First-principles data

Compound	Symmetry	Case	expt.	Theory	Remark	Result
pyrite-type SnO2	Pa-3	Ni substituting for Sn, 1 in 16	-	r²SCAN	-	lattice parameter a 5.072 Å; ⟨dNN⟩ (dopant site, 6-fold coordination) 1.938 Å; ΔV/V (per-atom volumes) -1.707 %
monoclinic Al4InAs3Sb2	C2, monoclinic	-	-	r²SCAN	-	lattice parameter a 13.23 Å; b-axis length 5.950 Å; cell length c 9.394 Å
6H-ZnS	-	-	a = 3.82, c = 18.71 Å (6H)	r²SCAN	-	lattice parameter a 3.810 Å; cell length c 18.69 Å
orthorhombic Zr3MgN	Pmmm, orthorhombic	arsenic replacing nitrogen, 1 in 6	-	r²SCAN	-	lattice parameter a 3.388 Å; b-axis length 4.563 Å; cell length c 6.485 Å; ⟨dNN⟩ (dopant site, 6-fold coordination) 2.525 Å; ΔV/V (per-atom volumes) 4.807 %
orthorhombic SnCuAg2	Pmmn, orthorhombic	-	-	r²SCAN	-	lattice parameter a 4.658 Å; b-axis length 5.727 Å; cell length c 5.191 Å
tetragonal Ga2InAg	P4/mmm, tetragonal	lithium replacing silver, 1 in 8	-	r²SCAN	-	lattice parameter a 3.086 Å; cell length c 8.194 Å; ⟨dNN⟩ (dopant site, 12-fold coordination) 2.908 Å; ΔV/V (per-atom volumes) -0.440 %
rhombohedral GaPd2La	R-3m, rhombohedral	-	-	r²SCAN	-	lattice parameter a 4.414 Å; cell length c 14.74 Å
orthorhombic Co4Ir2MoTa	Amm2, orthorhombic	-	-	r²SCAN	-	lattice parameter a 4.231 Å; b-axis length 5.329 Å; cell length c 9.127 Å
ilmenite-type NbLiO3	R-3, rhombohedral	erbium replacing niobium, 1 in 8	-	PBEsol	doubtful: the cells may differ in a second way, such as a distortion that only some of them made, so their differences needn't come from the stated change	lattice parameter a 5.242 Å; cell length c 14.17 Å; ⟨dNN⟩ (dopant site, 6-fold coordination) 2.121 Å; ΔV/V (per-atom volumes) 1.638 %
orthorhombic SnVS4	Imma, orthorhombic	-	-	r²SCAN	-	lattice parameter a 6.685 Å; b-axis length 7.458 Å; cell length c 10.27 Å; mass density 3.863 g/cm^3; ⟨dNN⟩ 2.427 Å; shortest interatomic distance 2.391 Å
AlGaSe3	-	sheet	-	PBEsol	-	lattice parameter a 3.678 Å; b-axis length 12.79 Å; thickness t measured between outermost atomic centres 8.593 Å
trigonal PtIr2	P-3m1, trigonal	palladium replacing platinum, 1 in 9	-	r²SCAN	-	lattice parameter a 2.743 Å; cell length c 6.699 Å; ⟨dNN⟩ (dopant site, 12-fold coordination) 2.756 Å; ΔV/V (per-atom volumes) -0.160 %
hexagonal GaCuZr	P-6m2, hexagonal	-	-	r²SCAN	-	lattice parameter a 4.163 Å; cell length c 6.597 Å; mass density 7.529 g/cm^3; ⟨dNN⟩ 2.561 Å; shortest interatomic distance 2.440 Å
Ga5As3Se3	Pmm2	-	-	HSE06	-	lattice parameter a 3.962 Å; b-axis length 11.87 Å; cell length c 5.680 Å; mass density 5.040 g/cm^3; ⟨dNN⟩ 2.417 Å; mean As–neighbor distance (4 nearest neighbors) 2.454 Å
monoclinic Al4Fe8U	C2/m, monoclinic	silicon replacing aluminum, 1 in 8	-	PBEsol	doubtful	lattice parameter a 9.581 Å; b-axis length 8.351 Å; cell length c 4.704 Å; ⟨dNN⟩ (dopant site, 14-fold coordination) 2.693 Å; ΔV/V (per-atom volumes) -0.467 %
rock-salt CuO	-	-	CuO (tenorite, C2/c): density 6.5 g/cm³ (mineral specific gravity)	r²SCAN	-	lattice parameter a 4.192 Å; mass density 7.170 g/cm^3; ⟨dNN⟩ 2.096 Å; mean Cu–neighbor distance (6 nearest neighbors) 2.096 Å
rhombohedral Zn2RbBO3Cl2	R32, rhombohedral	-	a = 4.961, c = 27.221 Å (single crystal, 293 K, single-crystal X-ray diffraction)	r²SCAN	-	lattice parameter a 4.972 Å; cell length c 27.38 Å
2H-NbS2	-	-	a = 3.33, c = 11.95 Å (X-ray diffraction)	rVV10	-	lattice parameter a 3.376 Å; cell length c 11.99 Å
tetragonal Ir4Ca3Si4	I-42m, tetragonal	copper replacing iridium, 1 in 12	-	r²SCAN	-	lattice parameter a 7.418 Å; cell length c 7.414 Å; ⟨dNN⟩ (dopant site, 4-fold coordination) 2.442 Å; ΔV/V (per-atom volumes) -0.204 %
hexagonal Hf5Si3	P63/mcm, hexagonal	iron replacing silicon, 16.7% Fe	-	r²SCAN	-	lattice parameter a 7.846 Å; cell length c 5.541 Å; ⟨dNN⟩ (dopant site, 11-fold coordination) 2.869 Å; ΔV/V (per-atom volumes) 0.544 %
tetragonal AgPt4	I4/m, tetragonal	-	-	r²SCAN	-	lattice parameter a 6.368 Å; cell length c 3.847 Å; mass density 18.91 g/cm^3; ⟨dNN⟩ 2.757 Å; mean Ag–neighbor distance (12 nearest neighbors) 2.811 Å
In5Ga2Sb7	F222	Sn substituting for In (site 3 of 3), 1 in 15	-	r²SCAN	-	lattice parameter a 3.202 Å; b-axis length 8.112 Å; cell length c 57.09 Å; ⟨dNN⟩ (dopant site, 6-fold coordination) 3.088 Å; ΔV/V (per-atom volumes) 0.072 %
monoclinic Cs2Ge3Te5	C2/m, monoclinic	-	-	r²SCAN	-	lattice parameter a 17.77 Å; b-axis length 4.368 Å; cell length c 11.36 Å; mass density 4.781 g/cm^3; ⟨dNN⟩ 2.947 Å; lattice parameter β (conventional cell) 117.9 deg
triclinic SnGe13	P1, triclinic	-	-	r²SCAN	-	lattice parameter a 4.058 Å; b-axis length 9.081 Å; cell length c 9.944 Å
triclinic Ti2Zr3S10	P-1, triclinic	nitrogen replacing sulfur (site 3 of 5), 1 in 20	-	r²SCAN+D3(BJ)	-	lattice parameter a 3.562 Å; b-axis length 6.730 Å; cell length c 13.58 Å; ⟨dNN⟩ (dopant site, 3-fold coordination) 2.051 Å; ΔV/V (per-atom volumes) -2.586 %
tetragonal BiSn2Ga	I-42d, tetragonal	-	-	r²SCAN	-	lattice parameter a 6.454 Å; cell length c 12.99 Å; mass density 6.335 g/cm^3; ⟨dNN⟩ 2.734 Å; mean Bi–neighbor distance (4 nearest neighbors) 2.958 Å
trigonal AlPdLu	P31m, trigonal	-	-	r²SCAN	-	lattice parameter a 7.129 Å; cell length c 3.866 Å
LaCo2	Fd-3m	Fe substituting for Co, 1 in 16	-	PBEsol	-	lattice parameter a 7.162 Å; ⟨dNN⟩ (dopant site, 6-fold coordination) 2.480 Å; ΔV/V (per-atom volumes) 0.685 %
monoclinic Ga4Au2Sr3	C2/m, monoclinic	-	-	r²SCAN	-	lattice parameter a 11.64 Å; b-axis length 4.475 Å; cell length c 8.974 Å; mass density 6.890 g/cm^3; ⟨dNN⟩ 2.839 Å; lattice parameter β (conventional cell) 105.3 deg
tetragonal Ni9Co2Cr	P4/mmm, tetragonal	tungsten replacing chromium, 1 in 4	-	PBEsol	-	lattice parameter a 3.480 Å; cell length c 10.48 Å; ⟨dNN⟩ (dopant site, 12-fold coordination) 2.488 Å; ΔV/V (per-atom volumes) 0.891 %
tetragonal Sc4Ge2O	I4/mmm, tetragonal	silicon replacing germanium, 1 in 10	-	r²SCAN	-	lattice parameter a 4.146 Å; cell length c 14.71 Å; ⟨dNN⟩ (dopant site, 9-fold coordination) 2.894 Å; ΔV/V (per-atom volumes) -0.161 %
trirutile Ta2ZnO6	-	chromium replacing zinc, 1 in 4	-	r²SCAN	-	lattice parameter a 4.733 Å; cell length c 9.185 Å; ⟨dNN⟩ (dopant site, 6-fold coordination) 2.056 Å; ΔV/V (per-atom volumes) -0.325 %